First-principles data

Sr3P4 (Fdd2), (010) surface, 12.9 Å film | HSE06 | calculated Eg^dir 1.577 eV
monoclinic HfZrO4 (P2_1/m, #11), (010) facet, 7.1 Å slab | PW91 | calculated Eg^dir 3.572 eV
rocksalt SrS, (001) facet, 17.7 Å slab | HSEsol | calculated Eg^dir 3.212 eV [measured: bulk SrS (NaCl type, Fm-3m): smallest direct gap 4.83 eV (single crystal, 2 K, direct gap at X point)]
monoclinic wolframite ScNbO4 | PBEsol | calculated Eg^dir 3.574 eV [measured: optical gap 4.8 eV (from a fit with excitons, not a Tauc plot, at room temperature, by diffuse reflectance, on a powder)]